LDA gives gamma-Ge3N4 (Fd-3m) (+1% biaxial strain in the (111) plane) an a of 8.228 angstrom, a density ρ of 6.532 g/cm³, a mean nearest-neighbor separation of 1.924 angstrom, a min. Ge–1NN distance of 1.889 angstrom, a distance from germanium to the furthest atom in its first coordination sphere of 1.993 angstrom and a strain perpendicular to the (111) plane of -0.345 %. When unstrained Ge3N4 (Fd-3m) is measured, a = 8.213 Å (powder, X-ray diffraction). When unstrained Ge3N4 (γ, spinel, Fd-3m) is measured, the density is 6.57 g/cm³. PBEsol predicts that hexagonal SrTiO3 (P63/mmc) has a calculated E_g (direct) of 1.823 eV. In experiments on SrTiO3 (Pm-3m), the smallest direct gap is 3.85 eV (spectroscopic ellipsometry at room temperature). MACE-MPA-0 (machine-learned potential) gives tetragonal Ru2Si5 (P4/mmm) a lowest optical-branch frequency at the BZ center (negative for an imaginary mode) of -25.63 cm^-1. MACE-MPA-0 (machine-learned potential) gives rhombohedral SrSc2SnO6 (R32) (remark: without LO-TO splitting) a highest-frequency Γ mode without LO–TO splitting of 703 cm^-1. MACE-MPA-0 (machine-learned potential) predicts that hexagonal AgH (P63mc) (remark: without LO-TO splitting) has a highest-frequency Γ mode without LO–TO splitting of 960 cm^-1. LDA predicts that rhombohedral Si7C6Ge (R3m) (remark: doubtful: it includes the strain energy of another functional's geometry) has a ΔE_f of -0.08 eV/atom. GFN1-xTB (tight binding) predicts that trigonal Ga3Al3PAs5 (P3m1) has an average volume per atom of 22.6 Å^3/atom. PBE gives monoclinic Hf2ZrTiSi4 (Pm) (biaxially strained by -1.5% in the (100) plane) a calculated energy gap of 0.00 eV.